Calculated properties

Calculations on SbAsO4 (I41/a) with BEEF-vdW yield a CBM effective mass of 0.59 m0.

Measurements on Cu3N (cubic anti-ReO3, Pm-3m) find a highest zone-centre phonon of 629.1 cm⁻¹ (film, FTIR reflectivity and transmissivity). Calculations on anti-ReO3 copper nitride ((110) in-plane biaxial strain of +2.4%) with rev-vdW-DF2 (remark: without LO-TO splitting) yield a highest-frequency Γ mode without LO–TO splitting of 663 cm^-1.

With PBEsol, we obtain for FrRb2TaO4 (I-42m) (+1% biaxial strain in the (001) plane) (remark: without LO-TO splitting) a highest-frequency Γ mode without LO–TO splitting of 816 cm^-1.

Calculations on LaY3Pd4O10 (Pm) with LDA yield a calculated energy gap of 1.16 eV.

Calculations on KAu2PSe4 (I222) (at 6 gigapascals) with HSE06 yield a cell parameter a of 6.408 Å, a unit cell dimension b of 7.588 Å, a unit-cell edge length c of 7.751 Å, a volumetric mass density of 6.872 g cm⁻³, a ⟨dNN⟩ of 2.389 Å and a shortest P–neighbor distance in the first coordination shell of 2.203 Å.

In the lab, unstrained V2O5 (Pmmn) shows a smallest direct gap of 2.3 eV (powder, diffuse reflectance). With HSE06+D3(BJ), we obtain for beta-vanadium pentoxide ((001) in-plane biaxial strain of -2.4%) a calculated minimum direct energy gap of 3.327 eV, a strain energy of 11.21 meV atom⁻¹ and a ⟨σ∥⟩ (tension positive) of -6.742 GPa.

Calculations on Hg2SeTe (I-42d) with PBEsol yield a volume of 31.6 A^3/atom.

With PBEsol, we obtain for CaAg2SiTe4 (I-42m) (remark: doubtful) an average high-frequency dielectric constant of 8.839 and a static refractive index n(0) averaged over directions of 2.973.

With PET-OMAD-S (machine-learned potential), we obtain for InGa2PAs2 (Imm2) a heat of formation of -0.27 eV/atom.

Calculations on MgIn2HfO6 (R3) (-1.5% uniaxial strain along [11-20]) with HSE06 (remark: without LO-TO splitting) yield a highest-frequency Γ mode without LO–TO splitting of 679 cm^-1.

Calculations on BaIn2Ga2 (I4/mmm) (+3.6% biaxial strain in (110), no Poisson relaxation) with PET-MAD-S 1.6 (machine-learned potential) yield a lowest zone-center optical phonon frequency (negative if imaginary) of 57.65 cm^-1.

Calculations on B2 VRu (Pm-3m) with HISS yield an electronic density of states near the Fermi level (within about 0.4 eV) of 1.052 states/eV per atom.

Calculations on wurtzite beryllium telluride (P63mc) (at 2 gigapascals) with GFN1-xTB (tight binding) yield a volume of 21.0 A^3/atom.

Calculations on TiWAl (Cmcm) (constrained to the VWAl lattice) with HSE06 yield a calculated energy gap of 0.00 eV.

With HSE06, we obtain for Ta4Nb3 (P6/mmm) a heat of formation of 0.09 eV/atom.

Calculations on K2AgIrH6 (P-3m1) with rev-vdW-DF2 yield a calculated energy gap of 2.61 eV.

With LDA, we obtain for Ba2SrO3 (P-3m1) a bulk elastic modulus of 91 GPa.

With MACE-MPA-0 (machine-learned potential), we obtain for Ti3NbAl4 (C2) a lowest zone-center optical phonon frequency (negative if imaginary) of 113.2 cm^-1.

With RPA@r²SCAN, we obtain for Na2AgCl3 (Immm) a heat of formation of -1.63 eV/atom.

With vdW-DF-cx, we obtain for AlBNP (P3m1) (at 20 gigapascals) a volume of 10.6 A^3/atom.

In experiments on ScAs (Fm-3m), a = 5.49 Å (rock-salt). Calculations on rock-salt scandium arsenide (Fm-3m) with PBEsol yield a cell parameter a of 5.418 Å, a volumetric mass density of 5.008 g cm⁻³, a ⟨dNN⟩ of 2.709 Å and a mean interatomic distance between arsenic and its 6 nearest neighbouring atoms of 2.709 Å.

With r2SCAN, we obtain for In4BSb5 (Imm2) ((001) in-plane biaxial strain of +0.5%) (remark: without LO-TO splitting) a highest-frequency Γ mode without LO–TO splitting of 523 cm^-1.

With HSE06, we obtain for RbLiTeF6 (P312) a calculated energy gap of 5.12 eV.

Calculations on magnesium orthotitanate (Mg2TiO4) (P-3m1) with r2SCAN yield a calculated energy gap of 4.92 eV.